First-principles data

crystal  symmetry  system  experiment  functional  remark  result
tetragonal CsLiCoF4  No. 123  under 3 GPa pressure  -  r2SCAN  -  largest spin moment on one atom 2.506 μB
hexagonal HfMoN2  No. 187  +0.75% shear deformation between [11-20] and [0001]  -  PBEsol  -  density of states within about 0.2 eV of the Fermi level 0.278 states/eV per atom; mean Fermi velocity 2.502 10⁵ m/s; energy relative to the unstrained cell 0.373 meV/atom; shear stress 1.468 GPa
WHf2ReS5Se3  Pm  -  -  rev-vdW-DF2  doubtful: it includes the strain energy of another functional's geometry  formation energy -1.02 eV per atom
tetragonal Gd2CdO4  No. 139  under 4 GPa pressure  -  PBEsol  -  volume 13.6 Å³ per atom
monoclinic ZrGeSi4N8  No. 6  -  -  PBE  -  static dielectric constant 10.1
triclinic In2Ga4ScAlSe12  No. 1  -  -  RPBE  -  hole mass (harmonic mean over directions) 0.819 m_e
Ta2O3Se  P3m1  -  -  PBE+D3(BJ)  -  density 9.457 g/cm³; mean distance to the nearest neighbour 2.178 Å; lattice constant a 3.067 Å; lattice constant c 10.54 Å; mean distance from the O site to its 3 nearest neighbours 2.105 Å
Hg2Ga2SSe3  -  2D form  -  PBE  -  formation energy -0.16 eV per atom
trigonal Ga3SbAs2  No. 156  -  -  PET-OMat-S (machine-learned potential)  -  bulk modulus 52 GPa
double perovskite Ba2CdWO6  -  -  -  PBEsol  -  density 7.641 g/cm³; mean distance to the nearest neighbour 2.161 Å; lattice constant a 8.338 Å; mean distance from the Cd site to its 6 nearest neighbours 2.247 Å
CoPt3Si4  Pm  +0.5% biaxial strain in the (001) plane  -  AM05  -  density of states within about 0.2 eV of the Fermi level 0.276 states/eV per atom
monoclinic ordered Ta0.4Nb0.6As  No. 12  under 3 GPa pressure  -  PBEsol  -  volume 17.9 Å³ per atom
orthorhombic CoPtPdZn  No. 25  +2% (100) biaxial strain, out-of-plane dimension fixed  -  PBEsol  -  density of states at the Fermi level 0.979 states/eV per atom; mean Fermi velocity 2.514 10⁵ m/s; spin polarisation near the Fermi level -72.55 %; largest spin moment on one atom 1.988 μB
monoclinic In3Cu5O4  No. 5  -  -  PBE  -  formation energy -0.43 eV per atom
monoclinic MnHg2Te3  No. 8  -  -  optB86b-vdW+U  -  largest spin moment on one atom 4.415 μB
tetragonal SrRuO3  No. 123  -  SrRuO3 (perovskite): saturation moment per atom = 0.32 μB (approximate, ground state)  WC  -  net magnetic moment 0.00 μB per atom
tetragonal GeSn5  No. 119  under 1 GPa pressure  -  LDA  doubtful  density of states within about 0.2 eV of the Fermi level 0.043 states/eV per atom
monoclinic In2GeSiO7  No. 8  (001) in-plane biaxial strain of +1.2%  -  SevenNet-l3i5 (machine-learned potential)  -  volume 13.0 Å³ per atom
triclinic ordered Sb2Se0.5Te2.5  No. 1  (100) in-plane biaxial strain of +1%  -  r2SCAN+D3(BJ)  -  lattice constant a 4.220 Å; lattice constant b 7.408 Å; lattice constant c 10.62 Å; density 6.197 g/cm³; mean distance to the nearest neighbour 2.953 Å; shortest distance from Sb to its first shell of neighbours 2.764 Å
cubic KCu3VS4  No. 215  -  -  HSEsol  -  largest spin moment on one atom 1.139 μB
VTiGe2  Immm  -  -  PET-OMat-S (machine-learned potential)  -  shear modulus (Hill average) 40.22 GPa; Young's modulus (Hill average) 109.2 GPa; highest zone-centre vibration of the computed cell 323.2 cm⁻¹
orthorhombic ordered Hf0.5Ti0.5O2  No. 47  under uniaxial strain of +1.5% in the [010] direction  -  r2SCAN  -  volume 11.6 Å³ per atom
Si3Ge2Sn  Imm2  -2.4% uniaxial strain along [100], other dimensions held  -  GFN1-xTB (tight binding)  -  energy relative to the unstrained cell 5.651 meV/atom; uniaxial stress, positive in tension -3.146 GPa
greenockite (CdS)  -  (0001) in-plane biaxial strain of +2%  CdS (F-43m): highest zone-centre phonon = 246 cm⁻¹ (film, 4.1 nm, 100 K, in situ resonant Raman)  PBE  without LO-TO splitting  highest zone-center phonon frequency 274 cm⁻¹